Computed values

[DFT-r2SCAN] Ti3TaO (Pm-3m): atomic volume = 14.4 Å³/atom
[AM05] SrPtAs (strontium platinum arsenide) (P63/mmc): atomic volume = 23.3 Å³/atom
[optB88-vdW] La2O2Se (lanthanum oxyselenide) (P-3m1): atomic volume = 20.8 Å³/atom; vs lab value: volume 20.44 Å³/atom (diffraction)
[DFT-PBEsol] Fe2Ni4MgHgN2 (I4/mmm): atomic volume = 11.0 Å³/atom
[DFT-PBEsol] Ta-Rh-Zn compound TaRh2Zn (Fm-3m): atomic volume = 14.4 Å³/atom
[DFT-r2SCAN] Ta-Nb-Os-Rh compound Ta2NbOs3Rh6 (C2/m): atomic volume = 14.6 Å³/atom
[DFT-PBEsol] Li2CdGeS3Se (Cm): atomic volume = 21.5 Å³/atom
[DFT-PBEsol] Hf2ZrN (hafnium zirconium nitride) (Cmmm): atomic volume = 17.2 Å³/atom
[DFT-PBEsol] Ti-Cr-Ir compound TiCrIr6 (P4/mmm): atomic volume = 13.8 Å³/atom
[DFT-HSE06] Cs2NaLiMn2Te4 (C222) (remark: not the ground state): atomic volume = 34.9 Å³/atom
[DFT-r2SCAN] NbSiBi (P4/nmm): atomic volume = 19.6 Å³/atom
[optB88-vdW] A15 Nb3Sb, +2.4% biaxial strain in the (110) plane: atomic volume = 19.4 Å³/atom; vs lab value: unstrained Nb3Sb (Pm-3n): volume 18.19 Å³/atom (diffraction)